Computed values

We ran r²SCAN on Rb5Br7 [P2/m] and found that its formation energy from the elements is -1.7 eV atom⁻¹. When UAsS [I4/mmm, no. 139] is calculated with r2SCAN+rVV10 (remark: the magnetic order is undecided), the net magnetization is 0.9 μB/atom. Measurements on UAsS (P4/nmm) find a saturation moment per atom of 0.39 μB (4.2 K, spontaneous moment from easy-axis magnetisation). We ran a learned potential, which relaxed it where DFT didn't on LaNb3O6 [Immm] and found that its volume from machine-learning force field relaxation without DFT refinement is 12.61 A^3/atom, its formation energy of the structure optimised solely with a machine-learnt potential is -2.864 eV atom⁻¹ and its energy above hull (E_hull) from relaxation with only a machine learning interatomic potential is 94 meV per atom. When CuInTe2 [I-42d, no. 122] is calculated with HSEsol, the net magnetization is 0.0 μB/atom. We ran r²SCAN on Co7Pt [Fmm2] and found that its energy above the convex hull of competing phases is 50 meV per atom and its DOS(EF) is 0.78 per eV per atom. When Cs2FeAlO4 [F-43m, no. 216] is calculated with r2SCAN+U, the calculated lowest direct bandgap is 3.60 eV. When TlSnBr3 [R3, no. 146] is calculated with HSE, the calculated electronic band gap is 2.2 eV. When MnB2O4 [I-4] (start: HSE06) is calculated with DFT (HSE06), the HSE06 starting-point band gap for G0W0 is 5.86 eV. We ran PET-OMat, quasi-harmonic to first order, on a structure that the potential relaxed and DFT didn't on MgCr2O4 [Fd-3m, no. 227] and found that its αc (300 K, MLIP) is 5.8 ×10⁻⁶ K⁻¹. Experiment gives it a linear thermal expansion coefficient of 7.9 10⁻⁶/K (298 to 1273 K). When Pt3Tl2Sb [P-6m2, no. 187] is calculated with r2SCAN+rVV10, the calculated electronic band gap is 0.0 eV. We ran r2SCAN+U on CsTiF4 [Pmna, no. 53] and found that its atomic volume is 18 A^3/atom. When CsTiF4 (P4/nmm) is measured, the volume is 16.91 Å³/atom (diffraction). We ran r²SCAN on LiNi2FeO4 [P4/mmm, no. 123] and found that its atomic volume is 9 A^3/atom. We ran GW (G₀W₀@HSE06) on ThCr2Si2-type BaZn2P2 (start: HSE06) and found that its calculated electronic band gap is 0.8 eV. When ScSe [P63/mmc] is calculated with r²SCAN, the K0 is 87 GPa. We ran PET-MAD, harmonic, on a structure that the potential relaxed and DFT didn't on Cd3GaSb3 [P21/c] and found that its frequency of the softest zone-centre optic mode with a machine-learning interatomic potential (negative when imaginary) is 24 cm⁻¹, its ω_max(Γ) (MLIP, no LO-TO splitting) is 208 cm⁻¹, its minimum phonon frequency over cell-doubling q-points with a machine-learned interatomic potential (negative values denote imaginary frequencies) is 16 cm⁻¹, its most negative phonon frequency (MLIP, 0 if no imaginary modes) is 0 cm⁻¹, its highest phonon wavenumber calculated with a machine-learning force field is 208 cm⁻¹ and its ⟨ωph⟩ (ML potential) is 104 cm⁻¹. When Mg4NiO4(OH)2 [P-3m1] is calculated with r2SCAN+U+rVV10, the atomic volume is 9 A^3/atom.